Calculated properties

[PBEsol] beta-trisilicon tetranitride, biaxially strained by +2.4% in the (0001) plane: cell volume per atom = 10.9 A^3/atom; vs observed: unstrained Si3N4 (P63/m): volume 10.42 Å³/atom (diffraction)
[PBE] ordered Hf0.25Zr0.75Se2 (space group P-42m): calculated density = 6.217 g/cm3, mean distance to the closest neighbouring atom = 2.687 Å, cell length a = 6.605 Å, c = 6.637 Å, mean Se-site bond distance (CN = 2) = 2.752 Å
[PBE] ordered LiTa0.5Nb0.5S3 (space group R3), biaxially strained by -1% in the (0001) plane: cell volume per atom = 19.3 A^3/atom
[LDA] Pb2TeS (space group P4/mmm): cell volume per atom = 28.6 A^3/atom
[PBE+D3(BJ)] Al2AsPO8 (space group P222), biaxially strained by -1.6% in the (100) plane: cell length a = 4.807 Å, b = 4.971 Å, c = 7.123 Å, calculated density = 2.808 g/cm3, mean distance to the closest neighbouring atom = 1.681 Å, shortest center-to-vertex distance in the P coordination polyhedron = 1.571 Å
[PBE+U] Sr5Mn4CO13 (space group Pm): maximum spin magnetic moment on a single atom = 3.870 μB
[PBEsol] orthorhombic tridymite (silicon dioxide) (space group C222_1): cell length a = 5.002 Å, b = 8.876 Å, c = 8.318 Å, calculated density = 2.162 g/cm3, mean distance to the closest neighbouring atom = 1.615 Å, shortest distance between silicon and a neighbouring atom = 1.610 Å; vs observed: a = 5.034, b = 8.755, c = 8.212 Å (diffraction, on the paper's own axes), density 2.26 g/cm³ (α-tridymite, natural mineral)
[PBEsol] PdP2 (palladium diphosphide) (space group C2/c), biaxially strained by +1.5% in the (001) plane: strain-induced change in total energy = 4.764 meV/atom, mean biaxial stress (tension positive) = 3.099 GPa
[GW (G0W0@PBE)] zincblende zinc(II) selenide, +2% uniaxial strain parallel to [111]: calculated band-gap energy = 2.25 eV; vs observed: unstrained ZnSe (zincblende, F-43m): band gap 2.67 eV
[PBEsol] BaPdNiAs2 (space group I-4m2), biaxially strained by -1% in the (110) plane: cell volume per atom = 20.3 A^3/atom
[RPBE] InTeI, 2D form, uniaxial ε = +3% along the shortest lattice translation: IP = 6.07 eV
[LDA] BiRuO3 (space group P4mm), external pressure of 5 GPa: calculated band-gap energy = 0.00 eV